| Compound | Space group | Case | lab value | Theory | Remark | Result |
|---|---|---|---|---|---|---|
| In$_{3}$Al$_{2}$As$_{3}$Sb$_{2}$ | R3m, No. 160 | - | - | HSE12s+SOC | - | calculated electronic band gap 0.00 eV |
| Ti$_{2}$CSi MAX phase | - | +1.5% biaxial strain in the (0001) plane | - | DFT-HSE06 | without LO-TO splitting | highest phonon wavenumber at q = 0 (without LO–TO splitting) 637 cm-1 |
| LaAuGa$_{2}$ | R-3m, No. 166 | +3% biaxial strain in the (0001) plane | - | DFT-HSE06 | without LO-TO splitting | highest phonon wavenumber at q = 0 (without LO–TO splitting) 162 cm-1 |
| NbSn$_{3}$S$_{8}$ | P-3m1, No. 164 | - | - | optPBE-vdW | doubtful: the cell and its end members may not have kept one structure | alloy formation enthalpy from the P-3m1 parent compounds SnS$_{2}$ and NbS$_{2}$ 54.23 meV per atom |
| Na$_{2}$La$_{4}$Ta$_{2}$S$_{11}$O | P1, No. 1 | at 1.5 GPa | - | DFT-PBEsol | - | average volume per atom 21.2 Å³ per atom |
| NiAs-type BaO | P6$_{3}$/mmc, No. 194 | +1.2% uniaxial strain along [1-100] | unstrained BaO (Fm-3m): highest zone-centre phonon 146 cm⁻¹ (infrared TO mode) | SG4 | without LO-TO splitting | highest phonon wavenumber at q = 0 (without LO–TO splitting) 424 cm-1 |
| PbFe$_{2}$I$_{6}$ | C2/m, No. 12 | - | - | rVV10 | - | lowest optical phonon frequency at Γ (imaginary shown as negative) 26.78 cm-1 |
| SnPb$_{3}$STe$_{2}$Se | Pm, No. 6 | - | - | DFT (LDA) | doubtful: the gap is so narrow that the bands may be inverted | electron effective mass 0.40 m₀ |